Computed values

According to DFT (r2SCAN), SrInB2O6 in R-3 has a DOS near EF (about ±0.2 eV) of 0.571 states/eV per atom.
At the rVV10 level, Hf4ZrS9Te in P3m1 (+3% uniaxial deformation along [11-20], cell otherwise fixed) (remark: without LO-TO splitting) shows a highest phonon wavenumber at q = 0 (without LO–TO splitting) of 318 cm-1.
According to AFQMC, calcium hexafluorosilicate (CaSiF6) in R-3 has a cohesion energy of 5.228 eV/atom.
According to DFT-PBEsol, Ba4Hf3ZrO12 in P4/mmm has a formation energy of -3.41 eV/atom.
According to DFT (r2SCAN), ZrAu2Al in Fm-3m has a unit-cell edge length a of 6.610 Å, a calculated density of 11.78 g/cm³ and an average nearest-neighbour interatomic distance of 2.862 Å.
According to DFT (r2SCAN), Cd4ZnSe2Te3 in Imm2 has an electron effective mass of 0.09 mₑ.
According to DFT-PBEsol, alpha-diplatinum silicide (+2% [001] uniaxial strain) has a minimum optical phonon frequency ω_min at the Γ point (imaginary modes negative) of 125.0 cm-1, a phonon-limited basal-plane resistivity at 300 K of 4.721 μΩ cm, a ρc (phonon-limited, 300 K) of 3.404 μΩ cm, an EPC constant λ of 0.243 and an electron mean free path (EMFP) at 300 K of 34.34 nm. As measured, Pt2Si (I4/mmm) has a resistivity of 35.2 μΩ cm (film, 295 K, four-point probe).
At the DFT (LDA) level, Te2Se in R3m (-2% (0001) biaxial strain) shows a calculated minimum vertical band gap of 0.726 eV.
At the DFT-PBEsol level, B6N5As in Pmm2 shows a minimum optical phonon frequency ω_min at the Γ point (imaginary modes negative) of 211.3 cm-1.
According to DFT-PBEsol, Mn2NiPt9 in P-3m1 (+0.8% (0001) biaxial strain) has a strain component in the direction normal to (0001) of -0.629 %.
According to BLYP, Sr2AlIn3 in Cm (remark: doubtful: it includes the strain energy of another functional's geometry) has a formation energy of -0.42 eV/atom.
According to PET-OMAD-S (machine-learned potential), NbWMo4 in Cmm2 has a minimum optical phonon frequency ω_min at the Γ point (imaginary modes negative) of 65.37 cm-1.
According to DFT-PBEsol, CdZnGe2As4 in I-4 (remark: without LO-TO splitting) has a highest phonon wavenumber at q = 0 (without LO–TO splitting) of 264 cm-1.
According to DFT (r2SCAN), MgZn5Se6 in P3m1 has a directionally averaged hole effective mass (harmonic mean) of 0.377 mₑ.
At the DFT (r2SCAN) level, NaScCuAgCl6 in R3 (remark: doubtful) shows a directionally averaged hole effective mass (harmonic mean) of 4.085 mₑ.
At the r2SCAN+SOC level, In4PNSb2 in Amm2 shows a calculated energy band gap of 0.00 eV.
According to DFT (LDA), Hf3TiN4 in Pmm2 has a DOS near EF (about ±0.2 eV) of 0.295 states/eV per atom.
According to HISS+SOC, Ga4NP2Sb in R3m (in the unit cell of Ga4NP2As) has a calculated energy band gap of 0.00 eV.
At the DFT (LDA) level, CsNaMgSe2 in I-4m2 shows a formation energy of -1.30 eV/atom.
According to DFT-PBEsol, BaMgAu2Al2 in P-3m1 has an average volume per atom of 22.6 A^3/atom.
At the hybrid DFT (HSE06) level, Cs2PbZn2Se3S in Cm shows an average volume per atom of 30.6 A^3/atom.
At the DFT-PBEsol level, In5As3SO2 in Pmm2 shows an average volume per atom of 26.0 A^3/atom.
According to DFT-PBEsol, CdZn5Te6 in R3m has an average volume per atom of 28.9 A^3/atom.
At the SCAN level, Hf2Ti3Mn in R-3m shows an average volume per atom of 17.0 A^3/atom.
At the DFT (r2SCAN) level, mercury(II) molybdate (HgMoO4) in C2/c shows a formation energy of -1.58 eV/atom.
At the hybrid DFT (HSE06) level, Au2In in Fd-3m shows a DOS near EF (about ±0.2 eV) of 0.354 states/eV per atom.
At the DFT-PBEsol level, CdI2Cl in C2 shows an electron effective mass of 0.70 mₑ.
At the DFT (r2SCAN) level, CrNi2 in Cmcm (in the unit cell of WNi2) shows a minimum optical phonon frequency ω_min at the Γ point (imaginary modes negative) of 84.82 cm-1.
At the r2SCAN+D3(BJ) level, SbAs3O2S4 in Cm shows a mean electronic dielectric constant ε∞ of 9.072 and a static refractive index n(0) averaged over directions of 3.012.
At the DFT-PBEsol level, Pt2CuAl in Pmmm shows an average volume per atom of 13.6 A^3/atom.
According to PET-OMat-S (machine-learned potential), Mg3Cu2ZnSi2 in P3m1 has an average volume per atom of 16.5 A^3/atom.
According to HISS, vanadium aluminum carbide MAX phase has a calculated energy band gap of 0.00 eV. Measurements on V2AlC (P63/mmc) find a band gap of 0 eV (MAX phase, a metal, no gap).